compound; space group; case; theory; remark; result; experimental value
zirconium nitride bromide (ZrNBr); -; nanosheet; DFT (LDA); -; calculated direct band gap 1.761 eV; -
MnNiS2; Imma; -; DFT (LDA); -; "N(E) within ~0.4 eV of EF 0.710 states/eV per atom; spin polarization P close to the Fermi level -11.27 %; max. atomic spin moment ms 3.040 μB; ΔE vs. R-3m order -9.181 meV atom⁻¹"; -
HgZnS2; P3m1; -; DFT-PBE; doubtful: the gap is so narrow that the bands may be crossed or inverted; calculated band gap 0.1 eV; -
Hg3S2Se; C2; -; GW (G0W0@PBE); -; calculated direct band gap 1.592 eV; -
Mn5B2Si; I4/mcm; -; DFT-PBEsol; -; magnetic moment 0.9 μB per atom; saturation moment per atom = 0.7662 μB (polycrystal, 5 K, SQUID magnetometry)
Zr4Hf3N7; C2/m; +3% biaxial strain in the (001) plane; vdW-DF; -; calculated band gap 0.0 eV; -
ordered SnS0.5Se0.5; Pmm2; -1.5% uniaxial strain along [001]; SevenNet-0 (machine-learned potential); -; average volume per atom 27 Å³ per atom; -
CuCo2Ni; R-3m; -; EAM (force field); -; "elastic tensor component C44 57.59 GPa; VRH Poisson's ratio 0.315; longitudinal sound speed in the polycrystalline material 5.319 km s⁻¹; transverse elastic wave velocity in the polycrystal 2.765 km s⁻¹; elastic Debye temperature θD 411.4 K"; -
Ag2HN; R3m; -; r2SCAN+rVV10; -; "N(E) within ~0.2 eV of EF 0.160 states/eV per atom; ⟨vF⟩ 2.170 10⁵ m/s"; -
RbGaCuN2; P-4m2; +2% uniaxial strain along [001]; PBE+D3(BJ)+SOC; -; N(E) within ~0.2 eV of EF 0.795 states/eV per atom; -
BaSrHfSnO6; F-43m; -; DFT-PBEsol; doubtful; hole conductivity effective mass (directional harmonic mean) 1.157 m_e; -
SiSn; R3m; -; GFN1-xTB (tight binding); -; average volume per atom 27 Å³ per atom; -
delta-MoN; P63mc; at 10 GPa, started as P63mc; DFT-PBE; -; "density 9.270 g/cm^3; average distance from each atom to its closest neighbor 2.137 Å; min. NN distance for Mo 2.123 Å"; MoN (hexagonal) at ambient pressure: density = 9.2 g/cm³ (298 K)
ScYBiAlO6; R3; -; SevenNet-l3i5 (machine-learned potential); -; "GH 58.68 GPa; Young's modulus E in the Hill approximation 154.8 GPa; elastic tensor component C11 259.9 GPa; elastic tensor component C12 138.7 GPa; elastic tensor component C13 90.39 GPa; elastic tensor component C33 172.9 GPa"; -
Sr2ZrTiO6; Amm2; at 4 GPa; LDA+U; doubtful; hole conductivity effective mass (directional harmonic mean) 1.332 m_e; -
cubic molybdenum(VI) oxide; -; on the lattice of OsO3; DFT (r2SCAN); -; "GH 131.5 GPa; Young's modulus E in the Hill approximation 342.0 GPa; elastic tensor component C11 712.6 GPa; elastic tensor component C12 72.18 GPa; elastic tensor component C44 65.24 GPa"; -
WTiO4; Cmmm; +2.25% uniaxial strain along [001], other dimensions held; DFT (LDA); -; "total density of states (TDOS) at EF 0.579 states/eV per atom; tension-positive uniaxial stress 9.114 GPa"; -
w-BN; P63mc; +3% uniaxial strain along [0001], other dimensions held; DFT-PBEsol; without LO-TO splitting; highest-frequency Γ mode without LO–TO splitting 1093 cm⁻¹; unstrained BN (hexagonal, AA' stacking, P63/mmc): highest zone-centre phonon = 1366 cm⁻¹ (Raman spectroscopy)
antifluorite potassium hexachlororhenate; Fm-3m; -; DFT-PBE; not the ground state; calculated band gap 1.2 eV; -
CuAu-ordered GaSb0.5As0.5; -; -; r2SCAN+D3(BJ)-ATM; doubtful: it includes the strain energy of another functional's geometry; ΔHf -0.3 eV/atom; -
SrPbTi2O6; P4/mmm; -1% biaxial strain in the (001) plane; MACE-MPA-0 (machine-learned potential); -; "strain energy 2.593 meV atom⁻¹; average in-plane normal stress (+ tensile, − compressive) -3.427 GPa"; -
dihafnium nitride (Hf2N); P42/mnm; +1% biaxial strain in the (001) plane; DFT-PBEsol; -; ε⊥ (normal to the (001) plane) -0.510 %; -
ordered Sn0.125Si0.875C; P3m1; -; GLLB-SC; -; effective mass of electrons 0.41 m_e; -
Mg14AgSb; P-6m2; +2% uniaxial strain along [0001]; SevenNet-l3i5 (machine-learned potential); -; "strain energy 0.612 meV atom⁻¹; tension-positive uniaxial stress 0.466 GPa"; -
SrCaTa2O6; Imm2; -; SevenNet-l3i5 (machine-learned potential); -; lowest zone-center optical phonon frequency (negative if imaginary) 39.27 cm⁻¹; -
Gd3CoPd2Ga3; P-6; -; PBE+U; -; "unit-cell parameter a 7.308 Å; c-axis lattice parameter 3.838 Å"; -
Cd4S2SeTe; P4mm; -; rev-vdW-DF2; -; "density 6.406 g/cm^3; average distance from each atom to its closest neighbor 2.700 Å; unit-cell parameter a 4.010 Å; c-axis lattice parameter 11.61 Å; Cd-site bond length averaged over the 3 nearest neighbours 2.783 Å"; -
LuAsSe2Te2; P-6m2; on the lattice of ScAsSe2Te2; DFT (r2SCAN); doubtful; N(E) within ~0.2 eV of EF 0.685 states/eV per atom; -
In3B5As8; Pm; -; PET-MAD-S 1.6 (machine-learned potential); -; "GH 25.53 GPa; Young's modulus E in the Hill approximation 59.37 GPa; VRH Poisson's ratio 0.163; longitudinal sound speed in the polycrystalline material 3.474 km s⁻¹; transverse elastic wave velocity in the polycrystal 2.205 km s⁻¹; elastic Debye temperature θD 267.2 K"; -
Sn4Si4C5Ge3; P3m1; +2.25% biaxial strain in the (10-10) plane; rev-vdW-DF2; -; "N(E) within ~0.4 eV of EF 0.149 states/eV per atom; strain energy 7.534 meV atom⁻¹; average in-plane normal stress (+ tensile, − compressive) 2.852 GPa"; -
FeNi5; P-3m1; -; EAM (force field); -; average volume per atom 11 Å³ per atom; -
TaNbVN3; P-6; -4.5% biaxial strain in the (0001) plane; revTPSS; -; calculated band gap 0.0 eV; -